- Fe3Si [Pm-3m]: DFT-PBE maximum local magnetic moment 2.13 μ_B, J_s 1.59 T, absolute spin polarisation at the Fermi level 71 %, energy of the lowest non-ferromagnetic order relative to the ferromagnetic state 32 meV per magnetic atom; vs experimental value: Fe3Si (Fm-3m): ordered moment 2.2 μB (for Fe), saturation magnetisation 1.24 T
- K2Cd2SnSb [P-6m2]: DFT (r2SCAN) (remark: the magnetic order is undecided) maximum local magnetic moment 0.13 μ_B, J_s 0.03 T, absolute spin polarisation at the Fermi level 53 %
- TaNbS4 [P-6m2]: r²SCAN+rVV10 (remark: the magnetic order is undecided) maximum local magnetic moment 0.44 μ_B, absolute spin polarisation at the Fermi level 59 %
- Rb2InCrBr6 [P-1]: DFT (r2SCAN) maximum local magnetic moment 3.00 μ_B, J_s 0.00 T, energy of the lowest non-ferromagnetic order relative to the ferromagnetic state -16 meV per magnetic atom
- Sc3Zr3ReTe2 [P-62m]: DFT (r2SCAN) (remark: the magnetic order is undecided) maximum local magnetic moment 0.10 μ_B, J_s 0.04 T, absolute spin polarisation at the Fermi level 0.0 %, energy of the lowest non-ferromagnetic order relative to the ferromagnetic state 0.9 meV per magnetic atom
- CaSc2 [I4/mmm]: DFT (r2SCAN) maximum local magnetic moment 0.50 μ_B, J_s 0.00 T, absolute spin polarisation at the Fermi level 0.0 %, energy of the lowest non-ferromagnetic order relative to the ferromagnetic state -10.1 meV per magnetic atom
- LaCuO3 [Pm-3m]: DFT (r2SCAN) maximum local magnetic moment 0.67 μ_B, J_s 0.00 T, energy of the lowest non-ferromagnetic order relative to the ferromagnetic state -52 meV per magnetic atom
- Chevrel-phase KMo6S8: DFT (r2SCAN) maximum local magnetic moment 0.12 μ_B, J_s 0.05 T, absolute spin polarisation at the Fermi level 40 %, energy of the lowest non-ferromagnetic order relative to the ferromagnetic state 4.6 meV per magnetic atom